Computed values

HSE06 predicts that KHgCl3 (Pm-3m) has a volume of 29 Å³ per atom. rVV10 gives CH7N7O4 (#7) ((001) biaxial strain, ε = -0.75%) a volume of 9 Å³ per atom. Experimentally, unstrained CH7N7O4 (Pc) has a volume of 9.59 Å³/atom (293 K, diffraction). r2SCAN gives GaLu4In3 (#123) a volume of 24 Å³ per atom. PBEsol predicts that Pb2ZnMg3S4Se2 (#1) has a volume of 26 Å³ per atom.